DFT results

| Crystal | Space group | Case | Method | Remark | Result | experimental value |
|---|---|---|---|---|---|---|
| tetragonal ordered Mg$_{0.5}$Zn$_{0.5}$PbAs$_2$ | #82 | - | vdW-DF2 | - | calculated electronic band gap 0.00 eV | - |
| B2 TiRu | Pm-3m | -4.5% uniaxial strain along [111] | WC | - | electronic DOS in a window of about ±0.2 eV centered on the Fermi energy 0.258 states/eV per atom; Fermi-surface average of v$_F$ 7.216 10⁵ m/s | - |
| rhombohedral CdSrICl$_3$ | #160 | - | DFT (LDA) | - | electron effective mass m* 0.49 m₀ | - |
| monoclinic MoCu$_2$Al | #10 | - | DFT-PBEsol | - | Poisson's ratio (Hill) 0.381; polycrystalline P-wave velocity 5.419 km/s; isotropic aggregate V$_S$ 2.377 km/s; Θ$_D$ (elastic) 336.5 K | - |
| trigonal ordered MgS$_{0.5}$Te$_{0.5}$ | #156 | +0.75% equibiaxial strain in (0001) | DFT-r2SCAN | - | calculated direct band gap 2.163 eV | - |
| tetragonal CuZn$_2$GaTe$_4$ | #121 | +1.6% biaxial strain parallel to (100), zero out-of-plane strain | MVS | - | calculated electronic band gap 1.80 eV | - |
| Pd2CuGa | P4/mmm | - | HSE12s | - | lowest optical phonon frequency at Γ (imaginary shown as negative) 108.5 cm⁻¹ | - |
| tetragonal Ba$_2$AgAu$_4$As$_3$ | #115 | - | PET-OMAD-S (machine-learned potential) | - | cell volume per atom 22.7 A^3/atom | - |
| monoclinic BeZnPbTe$_3$ | #9 | - | SevenNet-l3i5 (machine-learned potential) | - | E$_f$ -0.33 eV per atom | - |
| 1T-TaS2 | P-3m1 | +1.2% uniaxial strain along [11-20] | HSE06+D3(BJ) | without LO-TO splitting | highest Γ-point phonon frequency 399 cm⁻¹ | unstrained TaS2 (2H, P63/mmc): highest zone-centre phonon 400 cm⁻¹ (Raman spectroscopy) |
| cubic zinc hexafluorotitanate | #225 | +1.5% equibiaxial strain in (001) | GLLB-SC | - | calculated direct band gap 7.193 eV | - |
| L12 zirconium trialuminide | #221 | - | DFT-r2SCAN | - | cell volume per atom 17.0 A^3/atom | ZrAl3 (I4/mmm): volume 17.26 Å³/atom (diffraction) |
| tellurobismuthite (bismuth(III) telluride) | - | 6 GPa | PET-OMAD-S+D3(BJ) (machine-learned potential) | - | lattice thermal conductivity (κ$_{xx}$ + κ$_{yy}$ + κ$_{zz}$)/3 at 300 K 5.860 W m-1 K-1; κ$_{lat}$ ⊥ c at 300 K 4.982 W m-1 K-1; κ$_L$,c(300 K) 7.615 W m-1 K-1; average lattice thermal conductivity of the isotopically pure crystal at 300 K 5.920 W m-1 K-1 | Bi2Te3 (R-3m) at ambient pressure: thermal conductivity 1.6 W/(m K) (300 K), thermal conductivity 1.65 W/(m K) (in the basal plane, 300 K, less the electrons' part, lattice part), thermal conductivity 0.7 W/(m K) (along c, 300 K, lattice part) |
| tetragonal Ir$_4$Pt | #87 | - | DFT-PBEsol | - | cell volume per atom 14.2 A^3/atom | - |
| Pb4At5I3 | Cm | - | rVV10 | - | cell volume per atom 44.3 A^3/atom | - |
| ilmenite-type MgSnO3 | R-3 | - | DFT-PBEsol | - | ⟨ε$_∞$⟩ 3.934; mean long-wavelength refractive index 1.984; birefringence Δn (n$_e$ − n$_o$) -0.098 | - |
| monoclinic Sr$_2$Zn$_2$In$_2$Cd$_3$Ga | #5 | - | DFT-r2SCAN | - | electronic DOS in a window of about ±0.4 eV centered on the Fermi energy 0.398 states/eV per atom; highest zone-center phonon frequency of the computed cell 188.0 cm⁻¹; ΔE$_{mix}$ vs. Imm2 SrZnInGa$_2$ and Imm2 SrZnInCd$_2$ 11.03 meV per atom | - |
| rhombohedral SrIn$_2$P$_2$ | #166 | - | AFQMC | - | energy of cohesion 3.527 eV per atom | - |
| HgMg3Se3Te | P3m1 | +2.4% biaxial strain in the (11-20) plane, other dimensions held | DFT-HSE06 | - | calculated direct band gap 1.101 eV; strain-induced change in total energy 9.891 meV per atom; average in-plane stress (tensile positive) 2.206 GPa | - |
| Hf2MoPd | P4/mmm | - | PET-MAD-S 1.6 (machine-learned potential) | - | Hill-averaged shear modulus G$_H$ 49.70 GPa; Young's modulus (Voigt–Reuss–Hill average) 133.2 GPa; C11 196.5 GPa; C12 124.8 GPa; C13 96.05 GPa; C33 223.9 GPa | - |
| tetragonal KS$_8$ | #139 | - | DFT-HSE06 | - | electronic DOS in a window of about ±0.2 eV centered on the Fermi energy 0.503 states/eV per atom | - |
| L10 CoPt | - | -1.2% [110] uniaxial strain | PBEsol+DMFT | - | max. long-lived d moment (PM state) 1.391 Bohr magnetons; instantaneous d-shell moment (maximum over sites) 1.844 Bohr magnetons; quasiparticle mass enhancement 3.215 | - |
| rhombohedral ordered PbS$_{0.125}$Se$_{0.375}$Te$_{0.5}$ | #166 | - | DFT-PBEsol | - | lowest optical phonon frequency at Γ (imaginary shown as negative) 22.69 cm⁻¹; lattice thermal conductivity (κ$_{xx}$ + κ$_{yy}$ + κ$_{zz}$)/3 at 300 K 1.166 W m-1 K-1; κ$_{lat}$ ⊥ c at 300 K 1.096 W m-1 K-1; κ$_L$,c(300 K) 1.306 W m-1 K-1; average lattice thermal conductivity of the isotopically pure crystal at 300 K 1.169 W m-1 K-1 | - |
| MgAg2SiSe4 | I-42m | -3% uniaxial strain along [001] | DFT-PBEsol | - | lowest optical phonon frequency at Γ (imaginary shown as negative) 30.22 cm⁻¹ | - |
| tetragonal Sc$_2$HfNbGe$_2$ | #115 | - | DFT-PBEsol | - | electronic DOS in a window of about ±0.2 eV centered on the Fermi energy 0.827 states/eV per atom | - |
| rhombohedral titanium nitride bromide | #166 | -3% [11$\bar{2}$0] uniaxial strain | r2SCAN+D3(BJ) | - | strain-induced change in total energy 6.924 meV per atom; axial stress under uniaxial loading (tensile positive) -4.689 GPa | - |
| CaAuCuSi2 | F222 | - | DFT-PBEsol | - | cell volume per atom 17.1 A^3/atom | - |
| orthorhombic Sn$_2$HfSiO$_8$ | #65 | - | DFT-PBEsol | - | cell volume per atom 11.1 A^3/atom | - |
| tetragonal CuAgMnSnSe$_4$ | #82 | - | PBEsol+SOC | - | electronic DOS in a window of about ±0.2 eV centered on the Fermi energy 0.112 states/eV per atom; largest on-site spin moment 4.172 Bohr magnetons; maximum absolute m$_{orb}$ over all atomic sites 0.016 Bohr magnetons | - |
| orthorhombic zinc metagermanate | #38 | - | DFT-r2SCAN | - | cell volume per atom 14.3 A^3/atom | - |
| monoclinic NiAlF$_6$ | #12 | - | DFT (LDA) | - | magnetization M 0.12 μ_B/atom | - |
| tetragonal YC2 | I4/mmm | -2% uniaxial strain along [110] | DFT-r2SCAN | - | electronic DOS in a window of about ±0.2 eV centered on the Fermi energy 0.245 states/eV per atom; Fermi-surface average of v$_F$ 9.502 10⁵ m/s; strain-induced change in total energy 3.883 meV per atom; axial stress under uniaxial loading (tensile positive) -4.620 GPa | - |